DFT results

LiCrSSe (R3m), neutral Li_i defect, simulation box of 28 atoms
functional: r2SCAN
computed widest gap in the density of states around EF: 1.280 eV
computed electronic gap between occupied and empty levels: 0.000 eV

GaAlN2 (P3m1), Si_N defect (site 1 of 6), 5.56% Si doping
functional: PBE
computed widest gap in the density of states around EF: 0.894 eV
computed electronic gap between occupied and empty levels: 0.000 eV

2H-WSe2 (P63/mmc)
functional: HSE06@PBE
computed widest gap in the density of states around EF: 1.313 eV
computed electronic gap between occupied and empty levels: 1.313 eV
experimental value: band gap 1.2 eV (indirect)

WSiO4 (I-4m2), Sb_W defect, substituted fraction x = 1/4
functional: HSE06@PBE
computed widest gap in the density of states around EF: 1.563 eV
computed electronic gap between occupied and empty levels: 1.513 eV
net μ_spin per cell: 1 Bohr magnetons
maximum spin magnetic moment on a single atom: 0.591 Bohr magnetons

Bi2Se3, Cl_Se defect (6-fold site) in a sheet, +1% in-plane biaxial strain, 8.33% Cl doping
functional: PBE
remark: doubtful: the moment doesn't fit the electron count, so bands are partly filled on this k-mesh
computed widest gap in the density of states around EF: 0.656 eV
computed electronic gap between occupied and empty levels: 0.000 eV

MgZnGeO4 (Imma), neutral Va_Mg defect, simulation box of 28 atoms
functional: LAK
computed widest gap in the density of states around EF: 2.676 eV
computed electronic gap between occupied and empty levels: 0.000 eV

GaAlO3 (Cm)
functional: PBE0
computed widest gap in the density of states around EF: 5.782 eV
computed electronic gap between occupied and empty levels: 5.782 eV
experimental value: GaAlO3 (alloy, R-3c): band gap 6.45 eV (film, XPS energy-loss onset)

Zr2N2O (P21/m)
functional: PBE
computed widest gap in the density of states around EF: 1.040 eV
computed electronic gap between occupied and empty levels: 1.040 eV

Ga3AlP4 (Pmm2), neutral Al_Ga defect (site 2 of 2), simulation box of 32 atoms
functional: PBEsol
computed widest gap in the density of states around EF: 1.480 eV
computed electronic gap between occupied and empty levels: 1.480 eV

Ba2SrSn3O9 (P-3m1)
functional: HSE06@PBE
computed widest gap in the density of states around EF: 2.225 eV
computed electronic gap between occupied and empty levels: 2.225 eV

CdCl2 (C2/m), Zn_Cd defect, substituted fraction x = 1/12
functional: r2SCAN
computed widest gap in the density of states around EF: 3.897 eV
computed electronic gap between occupied and empty levels: 3.897 eV
experimental value: undoped CdCl2 (R-3m): band gap 6.4 eV (single crystal, near-normal-incidence reflectance)

MgZnGe2O6 (R3)
functional: HSE06@PBE
computed widest gap in the density of states around EF: 4.836 eV
computed electronic gap between occupied and empty levels: 4.836 eV

Hg3Zn3Se3Te2S (P31m), neutral Va_Se defect, simulation box of 36 atoms
functional: HSE06
computed widest gap in the density of states around EF: 1.565 eV
computed electronic gap between occupied and empty levels: 1.565 eV

GaAl2PAs2 (P3m1), Te_As defect (next to 4 Al), substituted fraction x = 1/8
functional: PBE+D2
computed widest gap in the density of states around EF: 1.031 eV
computed electronic gap between occupied and empty levels: 0.000 eV

SnGeSi14 (P-42m), Sb_Si defect (site 5 of 5), substituted fraction x = 1/28
functional: PBEsol
computed widest gap in the density of states around EF: 0.224 eV
computed electronic gap between occupied and empty levels: 0.000 eV

Sr2SnS4 (Ama2), Cl_S defect (5-fold site), 12.5% Cl doping
functional: PBEsol
computed widest gap in the density of states around EF: 1.040 eV
computed electronic gap between occupied and empty levels: 0.000 eV

In2AlP2As (P3m1)
functional: PBEsol
computed widest gap in the density of states around EF: 0.687 eV
computed electronic gap between occupied and empty levels: 0.687 eV

MoSSe (P63mc)
functional: HSE06
computed widest gap in the density of states around EF: 1.205 eV
computed electronic gap between occupied and empty levels: 1.205 eV
experimental value: MoSSe (P3m1): optical gap 1.68 eV (film, 1 layer, photoluminescence)

4H-SiC (P63mc), N_C defect (site 2 of 2), substituted fraction x = 1/16
functional: PBE
computed widest gap in the density of states around EF: 1.456 eV
computed electronic gap between occupied and empty levels: 0.000 eV
experimental value: undoped SiC (4H, P63mc): band gap 3.23 eV (indirect)

2H-WSSe, Re_W defect, substituted fraction x = 1/8
functional: PBE+D3(BJ)
computed widest gap in the density of states around EF: 0.583 eV
computed electronic gap between occupied and empty levels: 0.000 eV
experimental value: WSSe (P3m1): optical gap 1.89 eV (film, 1 layer, 4 K, reflectance contrast and photoluminescence)

InGa3Al2P6 (P-4m2)
functional: PBE
computed widest gap in the density of states around EF: 1.444 eV
computed electronic gap between occupied and empty levels: 1.444 eV

SrHfMoO6 (F-43m)
functional: PBE
computed widest gap in the density of states around EF: 1.377 eV
computed electronic gap between occupied and empty levels: 1.377 eV

Y2TaNbO7N (P1), far pair
functional: PBE0
remark: doubtful
computed widest gap in the density of states around EF: 2.602 eV

Al6P3As2Sb (C2), neutral P_As defect, simulation box of 36 atoms
functional: HSE06@PBE
computed widest gap in the density of states around EF: 1.640 eV
computed electronic gap between occupied and empty levels: 1.640 eV

GaAl4N5 (Imm2), C substituting for N (next to 2 Al and 2 Ga), 20% C
functional: PBE0
remark: doubtful
computed widest gap in the density of states around EF: 1.453 eV
net μ_spin per cell: 0.239 Bohr magnetons
maximum spin magnetic moment on a single atom: 0.066 Bohr magnetons

cristobalite-type BPO4 (I-4), Zn substituting for B, 12.5% Zn
functional: HSE06@PBE
computed widest gap in the density of states around EF: 7.760 eV
computed electronic gap between occupied and empty levels: 0.857 eV
net μ_spin per cell: 1 Bohr magnetons
maximum spin magnetic moment on a single atom: 0.131 Bohr magnetons

InGaPAs (R3m), under -0.75% of biaxial strain in the (0001) plane (on the ordered crystal's own axes)
functional: revPBE+D3(BJ)
computed widest gap in the density of states around EF: 0.258 eV
computed electronic gap between occupied and empty levels: 0.258 eV

cubic GaP, neutral P_Ga defect, simulation box of 32 atoms
functional: PBEsol+D3(BJ)
computed widest gap in the density of states around EF: 0.583 eV
computed electronic gap between occupied and empty levels: 0.128 eV
experimental value: undoped GaP (zinc blende, F-43m): band gap 2.26 eV (indirect)

Cu3TeS3Cl (Cm), neutral Va_Cu defect (site 1 of 2), (11-20)-oriented, in-plane biaxial strain of +0.5%, supercell size 32 atoms
functional: PBE
computed widest gap in the density of states around EF: 0.760 eV
computed electronic gap between occupied and empty levels: 0.000 eV

zinc-blende BAs
functional: r2SCAN
computed widest gap in the density of states around EF: 1.378 eV
computed electronic gap between occupied and empty levels: 1.378 eV
experimental value: band gap 1.82 eV (cubic (zinc blende), single crystal, 300 K, UV-visible absorption)

Ge4Te3Se, sheet
functional: HSEsol
computed widest gap in the density of states around EF: 1.295 eV
computed electronic gap between occupied and empty levels: 1.295 eV

anti-PbCl2-type Rb2S, neutral Va_S defect, simulation box of 24 atoms
functional: HSE06@PBE
computed widest gap in the density of states around EF: 2.210 eV
computed electronic gap between occupied and empty levels: 0.891 eV